Compound & Space group & System & Functional & Remark & Result & measured \\
\hline
antiperovskite La3InN & - & (001) in-plane biaxial strain of +4.5% & AM05 & - & lowest zone-center optical phonon frequency (negative if imaginary) 76.28 cm⁻¹ & - \\
YClAt2 & R3m & - & r²SCAN+D3(BJ) & - & hole effective mass m_h* harmonically averaged over directions 0.512 m0 & - \\
Na2Li2MgZnTe4 & Cm & - & r²SCAN+rVV10 & - & volume 26.7 Å³/atom & - \\
rhombohedral BiAlO3 & R3c & -2.4% uniaxial deformation along [11-20] & GGA-PBEsol & - & volume 10.9 Å³/atom & - \\
Sc2InAlN4 & Cm & - & GGA-PBEsol & without LO-TO splitting & highest phonon wavenumber at q = 0 (without LO–TO splitting) 645 cm⁻¹ & - \\
ordered Ga1.5Al0.5NSb & Pm & - & r²SCAN+D3(BJ) & doubtful: it includes the strain energy of another functional's geometry & E_form -0.19 eV atom⁻¹ & - \\
RhCo6Al & P-6m2 & - & GGA-PBEsol & - & N(E) within ~0.2 eV of E_F 1.190 states/eV per atom; spin polarization near the Fermi level -51.87 %; largest local spin magnetic moment μ_spin 1.550 Bohr magnetons & - \\
PuSb & Fm-3m & - & r²SCAN & - & volume 31.3 Å³/atom & volume = 30.15 Å³/atom (diffraction) \\
In2AlGa3Se6 & P1 & P1 ordered phase & rev-vdW-DF2 & - & energy per atom referenced to the Cm atomic arrangement 0.435 meV per atom & - \\
Rb3RhH6 & Fm-3m & - & GGA-PBEsol & - & polycrystalline Poisson's ratio ν (Hill average) 0.249; polycrystalline longitudinal sound velocity 3.459 km/s; transverse sound velocity v_t of the polycrystalline aggregate 2.000 km/s; Debye temperature from elastic constants 262.3 K & - \\
Ni2BiSbAs2 & P21 & - & GGA-PBEsol & - & N(E) within ~0.4 eV of E_F 0.437 states/eV per atom & - \\
TiSnPtS6 & P3m1 & (0001) in-plane biaxial strain of +1.6% & rev-vdW-DF2 & - & volume 20.7 Å³/atom & - \\
ordered Ga0.75Al0.25P0.25As0.75 & P3m1 & - & r²SCAN & - & Debye temperature from elastic constants 379.1 K & - \\
FeAg3 & Pm-3m & - & r²SCAN & not the ground state; doubtful: the run may have ended in a false, metastable or unconverged electronic or spin state & B_0 111 GPa & - \\
Ni2GeS4 & Fd-3m & (001) in-plane biaxial strain of -1.5% & vdW-DF3-opt1 & - & volume 16.5 Å³/atom & - \\
PtZr2S3Se3 & R3 & - & r²SCAN+rVV10 & - & theoretical band-gap energy 1.12 eV & - \\